Simulation summary

formula & symmetry & theory & result & lab value \\
\hline
Cr(SO4)F & P4/n & r2SCAN+U & density 3.71 g/cm³; energy above competing phases 21 meV/atom & - \\
AgAuCl4 (silver tetrachloroaurate) & P4/mbm & rev-vdW-DF2 & volume 24 Å³ per atom & AgAuCl4 (C2/c): volume 24.88 Å³/atom (diffraction) \\